Calculated properties

monoclinic AuCr2CoO4 [C2/m] by PBE -> total magnetic moment per atom 1.00 μ_B/atom
monoclinic Ti2HfMoC4 [C2/m] by PET-OMAD-S (machine-learned potential) -> formation enthalpy -0.74 eV atom⁻¹
β′-molybdenum trioxide, (001) biaxial strain, ε = -0.5% by PBEsol -> theoretical smallest valence-to-conduction band gap at the same k-point 1.406 eV; vs measured: MoO3 (orthorhombic alpha-MoO3, Pnma): smallest direct gap 3.2 eV (nanostructure, diffuse reflectance spectroscopy)
tetragonal Pt8In2Se [P4/mmm] by LDA -> mean atomic volume 15.9 Å³ per atom